Computed values

Formula & Space group & Method & Cell volume per atom [Å^3/atom] & expt. \\
\hline
K3Tl4InBr8 & R-3m & r²SCAN+rVV10 & 35.6 & - \\
Pd8Al2Sb & Imm2 & r²SCAN & 15.6 & - \\
MgHgUI6 & P312 & r²SCAN+rVV10 & 45.5 & - \\
Na4AgAuAs2 & C2/m & r²SCAN & 22.5 & - \\
Cs3Np3SnS8 & R-3m & r²SCAN+rVV10 & 31.2 & - \\
CsK4AuBi2 & P6_3/mmc & r²SCAN+rVV10 & 41.9 & - \\
Mg3Pd2Zn & P4/mmm & r²SCAN & 16.2 & - \\
MnCuAl2 & P4/mmm & r²SCAN & 13.3 & - \\
La2Pt4Ga3Al & P-4m2 & r²SCAN & 19.5 & - \\
C22H38O6 & P1 & r²SCAN+rVV10 & 7.7 & - \\
ZrTiIr2As2 & Pm & r²SCAN & 18.1 & - \\
VAgSb & P4/nmm & r²SCAN & 20.6 & - \\
Y6Co2Cu & Immm & r²SCAN & 24.3 & - \\
Li5RhO4 & P2/m & r²SCAN & 8.3 & - \\
Na2BaCuV2O8 & C2/c & r²SCAN & 13.3 & volume 13.44 Å³/atom (diffraction) \\
K3Ce2ScS6 & C2/m & r²SCAN+rVV10 & 26.2 & - \\
CuNiS2 & P-4m2 & r²SCAN & 16.8 & - \\
Lu5Pd2Sb & I4/mcm & r²SCAN & 23.7 & - \\
Li4Sm3Ge4 & Immm & r²SCAN & 19.6 & volume 19.51 Å³/atom (200 K, diffraction) \\
TaNbRh2 & P4/mmm & r²SCAN & 15.6 & - \\
KLiBeCl4 & P21/m & r²SCAN & 22.8 & - \\
Mn2Co4GaGe & R-3m & r²SCAN & 11.4 & - \\
La4Zn2S & C2/m & r²SCAN & 29.6 & - \\
Nd3Ru2Ge2 & Pbcm & r²SCAN & 22.2 & - \\